First-principles data

h-boron nitride (P6₃/mmc, #194) (-1.2% biaxial strain parallel to (0001)) was studied in GFN1-xTB (tight binding), where its atomic volume equals 9.1 Å³/atom. Measurements on unstrained BN (P63/mmc) find a volume of 9.04 Å³/atom (diffraction).
Within r²SCAN-L, La₃AlS (Pm3̄m, #221) is found to have an atomic volume of 32.7 Å³/atom.
Within r²SCAN, Ti₃MnFe₂ (P4/mmm, #123) (pressure: 4 GPa) is found to have an atomic volume of 12.6 Å³/atom.
Rb₂Na₂Mg₃ZnAs₄ (Fmm2, #42) was studied in vdW-DF2, where its atomic volume equals 28.3 Å³/atom.
KMg₄As₃ (P4/mmm, #123) was studied in AM05, where its atomic volume equals 25.7 Å³/atom.
Within PET-OMat-S+D3(BJ) (machine-learned potential), In3Ga2Al2P7 (R3m) is found to have an atomic volume of 22.4 Å³/atom.
Within PET-OMAD-S (machine-learned potential), In4PAs3 (I-42m) is found to have an atomic volume of 27.5 Å³/atom.
Be₂SnSiP₄ (I4̄, #82) (+1% biaxial strain parallel to (001)) was studied in r²SCAN, where its atomic volume equals 18.5 Å³/atom.
RbMgBiCl₆ (P312, #149) was studied in r²SCAN+rVV10, where its atomic volume equals 31.2 Å³/atom.
Within r²SCAN, CsRb₂KH₄ (Cmmm, #65) is found to have an atomic volume of 27.2 Å³/atom.
Within SevenNet-l3i5 (machine-learned potential), HgGaAlS₃Se (P1, #1) (-2% biaxial strain parallel to (010)) is found to have an atomic volume of 23.9 Å³/atom.
Within GGA-PBEsol, NbOsP (F4̄3m, #216) is found to have an atomic volume of 16.6 Å³/atom.
Ta₃In (P4/mmm, #123) was studied in WC, where its atomic volume equals 18.5 Å³/atom.
AuHg₂GaS₄ (I4̄2m, #121) was studied in r²SCAN0+SOC, where its atomic volume equals 23.0 Å³/atom.
CsNaCrCl₆ (P312, #149) was studied in r²SCAN, where its atomic volume equals 32.8 Å³/atom.
Within EAM (force field), MgMoPt₆ (P4/mmm, #123) is found to have an atomic volume of 15.5 Å³/atom.
Sr₂Mg₂SiGe (P4mm, #99) (ε_[110] = -1.5%, uniaxial) was studied in TM, where its atomic volume equals 25.1 Å³/atom.
tin sesquiselenide (C2/m, #12) was studied in rVV10, where its atomic volume equals 27.2 Å³/atom.
rock-salt gallium mononitride (Fm3̄m, #225) was studied in r²SCAN, where its atomic volume equals 9.4 Å³/atom. Experimentally, GaN (P63mc) has a volume of 11.52 Å³/atom (diffraction).
Within HSE12, TiNiRu5 (P4/mmm) is found to have an atomic volume of 13.9 Å³/atom.
Within r²SCAN+D3(BJ), Bi3InS6 (R3m) (+3% biaxial strain in the (0001) plane) is found to have an atomic volume of 25.8 Å³/atom.
Hf2CSi (P63/mmc) was studied in HSE12, where its atomic volume equals 15.4 Å³/atom.
Mg4RhAg (P4/mmm) (at 1.5 GPa) was studied in GGA-PBEsol, where its atomic volume equals 17.4 Å³/atom.
Ti4Co2Al3Ga3 (I4/mmm) was studied in r²SCAN, where its atomic volume equals 14.3 Å³/atom.
Within HSE, Ti₅NbC₃N₃ (P3m1, #156) is found to have an atomic volume of 9.8 Å³/atom.
Nb5Mo (Cmmm) was studied in PET-OMat-S (machine-learned potential), where its atomic volume equals 17.8 Å³/atom.
Within SOGGA, NaCuHgSnSe₄ (I4̄, #82) is found to have an atomic volume of 26.7 Å³/atom.
zinc-blende magnesium selenide was studied in DFT-LDA, where its atomic volume equals 25.4 Å³/atom.
HfTiGeSi₃ (C2, #5) was studied in HSE, where its atomic volume equals 15.4 Å³/atom.
Within GGA-PBEsol, V2CuS4 (Imm2) (at 10 GPa) is found to have an atomic volume of 14.5 Å³/atom.
Within MACE-MPA-0 (machine-learned potential), Ti₂PtNiGe₂ (R3m, #160) is found to have an atomic volume of 16.7 Å³/atom.
Within GGA-PBEsol, LuScB₂O₆ (R3̄, #148) (ε_[0001] = -0.5%, uniaxial) is found to have an atomic volume of 10.5 Å³/atom.